formula; symmetry; case; experiment; method; remark; result
ordered W0.5Mo0.5Se2; -; two-dimensional crystal; -; LDA (VWN); -; calculated band gap 1.5 eV
tetragonal ordered Sc0.6In0.4N; I4/mmm; under biaxial strain of -3% in the (001) plane, other dimensions fixed; -; PET-OMat-S (machine-learned potential); -; lowest q = 0 optical phonon frequency ν_opt (minus sign if imaginary) 103.7 cm⁻¹
rhodochrosite (manganese carbonate); -; (0001)-plane biaxial strain: -2%; -; DFT-PBE; -; out-of-plane strain ε⊥ for the (0001) orientation 2.317 %
Co2Cu; I4/mmm; -; -; DFT-PBE; without LO-TO splitting; maximum zone-center phonon frequency (no LO-TO splitting) 260 cm⁻¹
orthorhombic Rb2KNi2O4; Cmcm; -; -; PBE+U; -; atomic volume 18 Å^3/atom
tetragonal diindium pentatelluride (In2Te5); I4/m; -; -; hybrid DFT (HSE06); -; calculated band gap 1.3 eV
trigonal RuPtNiSi6; P3m1; -; -; r2SCAN+rVV10; -; atomic volume 15 Å^3/atom
Al; Fmmm; -; Al (Fm-3m): volume = 16.41 Å³/atom (diffraction); PET-OMat-S (machine-learned potential); -; atomic volume 19 Å^3/atom
WMnCo2P2; Pmn21; +1% biaxial strain in the (100) plane; -; MACE-MPA-0 (machine-learned potential); -; atomic volume 12 Å^3/atom
HfTiN2; P-6m2; -; -; DFT-PBE; -; "mass density 9.878 g cm⁻³; mean distance to the closest neighbouring atom 2.191 Å; unit cell dimension a 3.059 Å; c lattice constant 5.278 Å; mean Ti-site bond distance (CN = 6) 2.177 Å"
orthorhombic TaNbO5; Pmn2_1; -; -; DFT (r2SCAN); doubtful: it includes the strain energy of another functional's geometry; formation energy -3.0 eV atom⁻¹
trigonal NbSi4C5; P3m1; -; -; GFN1-xTB (tight binding); doubtful: the cell is unstable against strain in DFT; B0 177 GPa
Al2AsP; P3m1; P3m1 order with 33% unlike pairs; -; PET-OMat-S (machine-learned potential); -; relative energy taking the P3m1 atomic ordering with 17% unlike-species pairs as zero -0.034 meV/atom
hexagonal In2GaAlSe6; P-6m2; -; -; DFT (r2SCAN); -; formation energy -0.6 eV atom⁻¹
tetragonal HfZrGe2O8; P422; (001)-plane biaxial strain: -1.2%; -; DFT-PBEsol; -; "ΔE vs. the undeformed cell 4.577 meV/atom; average in-plane stress (tensile positive) -5.720 GPa"
CdTeMoO6; -; two-dimensional crystal; -; DFT-PBEsol; -; E_vac − E_CBM 4.8 eV
CdZn4Te5; R3m; -; -; SevenNet-l3i5+D3(BJ) (machine-learned potential); -; "G_Hill 16.59 GPa; polycrystalline Young's modulus (Hill) 44.62 GPa; elastic constant C11 75.43 GPa; elastic constant C12 36.11 GPa; elastic constant C13 31.09 GPa; elastic constant C33 84.81 GPa"
rock-salt ZrN; Fm-3m; -; volume = 11.99 Å³/atom (diffraction); DFT-PBEsol; -; atomic volume 12 Å^3/atom
hexagonal ordered Na0.5Li0.5S; P6_3/mmc; +0.8% [1-100] uniaxial strain; -; RPBE; doubtful: the differences between the cells may be largely numerical noise or rounding; conduction-band effective mass 0.44 mₑ
chromium triiodide (CrI3); -; two-dimensional crystal; -; PW91; -; magnetic moment per atom 0.8 μB/atom
tetragonal Cs2Pb2Cl3Br3; P4mm; at 1 GPa; -; DFT-PBEsol; -; "unit cell dimension a 5.656 Å; c lattice constant 11.46 Å; mass density 4.647 g cm⁻³; mean distance to the closest neighbouring atom 3.003 Å; smallest first-neighbour distance of cesium 3.686 Å; longest Cs–X distance (X = first-shell neighbor) 4.032 Å"
AgIn2; I4/mcm; -; -; PET-OMat-S (machine-learned potential); -; formation energy 0.1 eV atom⁻¹
hafnium diselenide (HfSe2); -; two-dimensional crystal, lattice parameters set to HfS2 values; -; DFT-PBEsol; -; electron work function 5.1 eV
tetragonal YLi2B2C; I4/mmm; -; -; AM05; -; N(E) within ~0.2 eV of EF 0.307 states/eV per atom
trigonal SrGeCO; P3m1; -; -; rSCAN; -; "N(E) within ~0.2 eV of EF 0.949 states/eV per atom; mean Fermi velocity ⟨vF⟩ 2.021 10⁵ m/s"
orthorhombic ordered TaSi0.5Ge0.5; Pmm2; +1.5% [010] uniaxial strain; -; DFT-PBE; -; atomic volume 17 Å^3/atom
tetragonal HfCoPtSi2; I-4m2; -; -; TPSS; doubtful: it includes the strain energy of another functional's geometry; formation energy -0.8 eV atom⁻¹
monoclinic ordered NiGe0.5Si0.5; P2_1/m; (001)-plane biaxial strain: +2.4%; -; MACE-MPA-0 (machine-learned potential); -; "ΔE vs. the undeformed cell 9.084 meV/atom; average in-plane stress (tensile positive) 4.532 GPa"
trigonal TiSnS4; P-3m1; -; -; PBE+D3(BJ); -; B0 40 GPa
rhombohedral Sr2Hg4CdIn; R-3m; -; -; LAK; doubtful: it includes the strain energy of another functional's geometry; formation energy -0.2 eV atom⁻¹
full-Heusler FeCo2Ge; -; -; -; DFT-PBE; -; atomic volume 12 Å^3/atom
CaPbPt6O8; Pm-3; -; -; MACE-MPA-0 (machine-learned potential); -; lowest q = 0 optical phonon frequency ν_opt (minus sign if imaginary) 81.12 cm⁻¹